Simulation summary

We ran PET-MAD-S 1.6 (machine-learned potential) on TaMoGe2Si2 (Amm2) (remark: without LO-TO splitting) and found that its highest Γ-point phonon frequency is 317 cm⁻¹.
When TaTiNbAu (P4mm) (in the unit cell of HfTiNbAu) is calculated with DFT-r2SCAN (remark: without LO-TO splitting), the highest Γ-point phonon frequency is 237 cm⁻¹.
We ran DFT-PBEsol on hexagonal BaBr2 (P-62m) (-3% uniaxial strain along [1-100]) (remark: without LO-TO splitting) and found that its highest Γ-point phonon frequency is 145 cm⁻¹.
When IrPSe (P213) is calculated with PET-OMat-S (machine-learned potential) (remark: without LO-TO splitting), the highest Γ-point phonon frequency is 414 cm⁻¹.
We ran DFT-r2SCAN on Ba2ScO3 (Immm) (remark: without LO-TO splitting) and found that its highest Γ-point phonon frequency is 456 cm⁻¹.
We ran DFT-PBEsol on Na2MgGeTe4 (I-42m) (remark: without LO-TO splitting) and found that its highest Γ-point phonon frequency is 262 cm⁻¹.
We ran PET-OMAD-S (machine-learned potential) on Al3InP2As2 (Pmm2) (remark: without LO-TO splitting) and found that its highest Γ-point phonon frequency is 422 cm⁻¹.
We ran DFT-PBEsol on Pd4GeSi (P4/mmm) (remark: without LO-TO splitting) and found that its highest Γ-point phonon frequency is 368 cm⁻¹.
We ran MACE-MPA-0 (machine-learned potential) on ZnCd4SSeTe3 (Cm) (remark: without LO-TO splitting) and found that its highest Γ-point phonon frequency is 244 cm⁻¹.
When Ti4Mo4C3N (I4mm) is calculated with MACE-MPA-0 (machine-learned potential) (remark: without LO-TO splitting), the highest Γ-point phonon frequency is 620 cm⁻¹.
We ran DFT-r2SCAN on SbNO (Cc) (remark: without LO-TO splitting) and found that its highest Γ-point phonon frequency is 887 cm⁻¹.
When CaIn4Sb2 (R-3m) is calculated with DFT-HSE06 (remark: without LO-TO splitting), the highest Γ-point phonon frequency is 174 cm⁻¹.
We ran DFT-HSE06 on MoIn2SbO8 (Cmmm) (remark: not the ground state; without LO-TO splitting) and found that its highest Γ-point phonon frequency is 804 cm⁻¹.
We ran DFT (LDA) on MgRuNiAl (F-43m) (remark: without LO-TO splitting) and found that its highest Γ-point phonon frequency is 358 cm⁻¹.
When MoNi5 (Cmmm) (at 8 GPa) is calculated with PET-OMAD-S (machine-learned potential) (remark: without LO-TO splitting), the highest Γ-point phonon frequency is 295 cm⁻¹.
We ran MACE-MPA-0 (machine-learned potential) on Cd2Sn2SSe3 (Pmm2) (remark: without LO-TO splitting) and found that its highest Γ-point phonon frequency is 168 cm⁻¹.
We ran DFT-HSE06 on Cs4RbCuO2Te (P4/mmm) (sheared by +3.38% between the [110] and [001] axes) (remark: without LO-TO splitting) and found that its highest Γ-point phonon frequency is 603 cm⁻¹.
We ran DFT-r2SCAN on CdZn3S3Se (P3m1) (remark: without LO-TO splitting) and found that its highest Γ-point phonon frequency is 338 cm⁻¹.
When BBr3 (P63/m) (pressure: 2 GPa) is calculated with r²SCAN+D3(BJ) (remark: without LO-TO splitting), the highest Γ-point phonon frequency is 800 cm⁻¹.
When HfPtGe2 (P4/nmm) is calculated with PET-OMat-S (machine-learned potential) (remark: without LO-TO splitting), the highest Γ-point phonon frequency is 196 cm⁻¹.
When Sn6STe5 (P-3m1) (pressure: 1 GPa) is calculated with DFT-r2SCAN (remark: without LO-TO splitting), the highest Γ-point phonon frequency is 185 cm⁻¹.
We ran DFT-PBEsol on Sn2PbSi (P3m1) (pressure: 1.5 GPa) (remark: without LO-TO splitting) and found that its highest Γ-point phonon frequency is 415 cm⁻¹.
When Ta2CuAl (I4/mmm) is calculated with DFT-PBEsol (remark: without LO-TO splitting), the highest Γ-point phonon frequency is 365 cm⁻¹.
We ran SevenNet-l3i5 (machine-learned potential) on In3Ga2As5 (R3m) (biaxially strained by +3% in the (0001) plane) (remark: without LO-TO splitting) and found that its highest Γ-point phonon frequency is 222 cm⁻¹. Experimentally, unstrained In0.6Ga0.4As (alloy, F-43m) has a highest zone-centre phonon of 255 cm⁻¹ (far-infrared reflectivity).
When Y2CuAgSn (Amm2) is calculated with DFT-PBEsol (remark: without LO-TO splitting), the highest Γ-point phonon frequency is 192 cm⁻¹.
We ran DFT-PBEsol on Cs3F2I (P-3m1) (remark: without LO-TO splitting) and found that its highest Γ-point phonon frequency is 190 cm⁻¹.
We ran DFT-r2SCAN on In3GaP2As2 (Amm2) (+1.12% shear strain between [100] and [010]) (remark: doubtful: the differences between the cells may be largely numerical noise or rounding; without LO-TO splitting) and found that its highest Γ-point phonon frequency is 328 cm⁻¹.
We ran DFT (LDA) on CSe2 (Cmce) (at 6 GPa) (remark: without LO-TO splitting) and found that its highest Γ-point phonon frequency is 1262 cm⁻¹.
We ran DFT-r2SCAN on Sn5Si2C (P3m1) (pressure: 8 GPa) (remark: without LO-TO splitting) and found that its highest Γ-point phonon frequency is 739 cm⁻¹.
When PtPd3 (R-3m) is calculated with EAM (force field) (remark: without LO-TO splitting), the highest Γ-point phonon frequency is 208 cm⁻¹.
When CsRbCaBrI3 (Imm2) is calculated with DFT-r2SCAN (remark: without LO-TO splitting), the highest Γ-point phonon frequency is 214 cm⁻¹.
We ran HISS on FrOsF6 (R-3) (remark: without LO-TO splitting) and found that its highest Γ-point phonon frequency is 714 cm⁻¹.